First-principles data

Compound	Symmetry	System	Theory	Remark	Atomic volume [A^3/atom]	observed
NiAs-type MoN	P63/mmc	-	PBE+D3(BJ)	-	9.8	MoN (P63mc): volume = 10.01 Å³/atom (diffraction)
cubic Mg₃Cd	Pm-3m, cubic	-	r²SCAN+rVV10	-	21.3	-
B2 ZrRu	Pm-3m, cubic	-	RPBE	-	17.8	volume = 17.16 Å³/atom (diffraction)
luzonite-type In3GaAs4	P-43m	-	DFT-PBE	-	28.1	-
YIn3N4	Cmmm	-0.75% biaxial strain in the (100) plane	MACE-MPA-0 (machine-learned potential)	-	13.3	-
orthorhombic SnGeSi	Pmm2, orthorhombic	-	SCAN	-	25.5	-
PtNi2Cu4	R3m	-	EAM (force field)	-	11.9	-
monoclinic ScIn₃N₄	Cm, monoclinic	+0.8% biaxial strain in the (001) plane	PET-OMat-S+D3(BJ) (machine-learned potential)	-	15.5	-
α-quartz GeO₂	-	-	rigid-ion Morse (force field)	-	16.6	volume = 13.53 Å³/atom (diffraction)
L10 NiCu	P4/mmm, tetragonal	-	DFT-PBEsol	-	10.8	-
tetragonal RuCoNi₂Si₈	P4mm, tetragonal	-1.5% biaxial strain in the (100) plane	DFT-PBEsol	-	13.0	-
orthorhombic Ba₃Ti₂SnO₉	Pmm2, orthorhombic	+0.8% uniaxial strain along [100]	rigid-ion Morse (force field)	doubtful	13.3	-
AlB2-type TaB₂	-	-	SevenNet-0 (machine-learned potential)	-	9.3	volume = 8.81 Å³/atom (diffraction)
wurtzite MgS	-	-1.6% biaxial strain in the (0001) plane	DFT-PBE	-	22.7	unstrained MgS (Fm-3m): volume = 17.61 Å³/atom (diffraction)
cubic TaMo	Pm-3m, cubic	+1% biaxial strain in the (111) plane	SevenNet-l3i5 (machine-learned potential)	-	17.1	-
Ge2BiGaS5	P3m1	-	DFT (LDA)	doubtful: it relaxed to a cell whose proportions differ from the given one's by over 8%	19.7	-
trigonal Hf₂SSe₃	P3m1, trigonal	-1.5% biaxial strain in the (0001) plane	PBE+D3(BJ)	-	23.1	-
rhombohedral Ti₂Si₃C₅	R3m, rhombohedral	-1.5% biaxial strain in the (0001) plane	MACE-MPA-0 (machine-learned potential)	-	11.4	-
tetragonal Mg₂SSe	P-4m2, tetragonal	+1% biaxial strain in the (001) plane	r²SCAN+rVV10	-	24.2	-
CaCdO2	P4/mmm	-	PW91+U	-	14.9	-
ScTe	P63/mmc	-1.5% uniaxial strain along [11-20]	DFT-PBEsol	-	24.3	unstrained ScTe (P63/mmc): volume = 24.71 Å³/atom (293 K, diffraction)
hexagonal SnSiC₂	P6₃mc, hexagonal	-1.6% biaxial strain in the (0001) plane	DFT-PBEsol	-	12.7	-
trigonal PtCo₂Ni	P3m1, trigonal	-2.4% uniaxial strain along [1-100]	MACE-MPA-0 (machine-learned potential)	-	12.4	-
tetragonal Hf₂Ti₃N₅	I4/mmm, tetragonal	-	PET-OMat-S (machine-learned potential)	-	10.6	-